Simulation summary

SCAN predicts that tetragonal MoTiZr<sub>2</sub>N<sub>4</sub> (space group #119) has a DOS near E<sub>F</sub> (about ±0.2 eV) of 0.549 states/eV per atom.

rev-vdW-DF2 predicts that PdNi5Sn2 (space group Pmm2) (+6.75% shear strain between [100] and [010]) has a DOS near E<sub>F</sub> (about ±0.2 eV) of 0.671 states/eV per atom, a strain energy per atom of 11.80 meV per atom and a shear component of the stress tensor of 4.042 GPa.

PBE predicts that orthorhombic Ga<sub>9</sub>Pt<sub>2</sub>Y<sub>3</sub> (space group #71) has an average volume per atom of 18.8 Å³/atom.

MACE-MPA-0 (machine-learned potential) predicts that Cu2GaAlO4 (space group P2/m) has a wavenumber of the lowest-lying optical phonon at the Brillouin zone centre (negative if imaginary) of 96.12 cm⁻¹.

r2SCAN predicts that rhombohedral Ni<sub>3</sub>Rb<sub>2</sub>GeF<sub>12</sub> (space group #166) has a magnetization M of 0.11 μB/atom.

PBE predicts that tetragonal AlSc<sub>2</sub>N<sub>3</sub> (space group #139) (+1.2% biaxial strain in the (110) plane) has a perpendicular strain ε<sub>⊥</sub> along the (110) normal of -0.733 %.

SevenNet-l3i5 (machine-learned potential) predicts that orthorhombic ZrSO<sub>5</sub> (space group #62) has an average volume per atom of 16.6 Å³/atom.

HSE03 gives a freestanding sheet of InTe a calculated energy band gap of 1.83 eV.

PBE gives InGaNAs (space group R3m) a DOS near E<sub>F</sub> (about ±0.2 eV) of 0.106 states/eV per atom.

HSE06 predicts that cubic LiI (space group #225) (at 1 GPa) has a calculated minimum vertical band gap of 5.372 eV. Experimentally, LiI (Fm-3m) at ambient pressure has a band gap of 6.0 eV.

PBE gives monoclinic CrV<sub>3</sub>Si<sub>3</sub> (space group #12) a ΔE<sub>f</sub> of -0.32 eV atom⁻¹.

r2SCAN predicts that Pb4SnS5 (space group Immm) (+6.75% shear strain between [100] and [001]) has a calculated energy band gap of 0.26 eV. Experimentally, unstrained Pb0.8Sn0.2S (alloy, Pnma) has a band gap of 1.22 eV (295 K, diffuse reflectance).

r2SCAN predicts that cubic CaCsBr<sub>3</sub> has an average volume per atom of 37.3 Å³/atom.

PBE gives orthorhombic BiLa<sub>4</sub>Sb (space group #63) an average volume per atom of 33.7 Å³/atom.

PBE predicts that trigonal Ga<sub>3</sub>InN<sub>4</sub> (space group #156) (+1% biaxial strain in the (0001) plane) has a perpendicular strain ε<sub>⊥</sub> along the (0001) normal of -0.504 %.

rev-vdW-DF2 gives rhombohedral Ge<sub>2</sub>Sc<sub>4</sub>Se<sub>3</sub>Te<sub>5</sub> (space group #160) a ΔE<sub>f</sub> of -1.00 eV atom⁻¹.

PBE+D4 gives monoclinic KNaH<sub>2</sub>O<sub>2</sub> (space group #6) a hole effective mass m<sub>h</sub>* harmonically averaged over directions of 1.672 m_e.

PBE gives trigonal CoIr<sub>2</sub>Ru<sub>3</sub> (space group #164) (+1.5% uniaxial strain along [0001], other dimensions held) a DOS near E<sub>F</sub> (about ±0.2 eV) of 1.075 states/eV per atom, a degree of spin polarisation around E<sub>F</sub> of -9.52 % and a maximum atom-resolved spin moment of 1.374 μB.

PBEsol predicts that orthorhombic NiCoFe (space group #38) (-3% biaxial strain in the (001) plane) has an a-axis lattice constant of 3.922 angstrom, a b-axis length of 2.377 angstrom, a c of 13.26 angstrom, a ρ<sub>calc</sub> of 9.318 g/cm3, an average nearest-neighbor distance ⟨d<sub>NN</sub>⟩ of 2.377 angstrom and a shortest center-to-vertex distance in the Ni coordination polyhedron of 2.377 angstrom.

PBEsol predicts that trigonal NbHfTa<sub>4</sub>C<sub>2</sub>N<sub>4</sub> (space group #156) has a DOS near E<sub>F</sub> (about ±0.4 eV) of 0.460 states/eV per atom.

r2SCAN predicts that Sn2TiBiO6 (space group Fm-3m) has a DOS near E<sub>F</sub> (about ±0.2 eV) of 0.192 states/eV per atom.

LDA predicts that trigonal Fe<sub>8</sub>Mo<sub>3</sub>Ti (space group #156) has a DOS near E<sub>F</sub> (about ±0.4 eV) of 1.382 states/eV per atom.

HSE06@PBE gives Na2Te (space group P63/mmc) a calculated minimum vertical band gap of 1.924 eV.

optB86b-vdW gives orthorhombic Pd<sub>3</sub>CoB<sub>2</sub> (space group #42) a DOS near E<sub>F</sub> (about ±0.2 eV) of 0.636 states/eV per atom, a degree of spin polarisation around E<sub>F</sub> of -30.51 % and a maximum atom-resolved spin moment of 1.068 μB.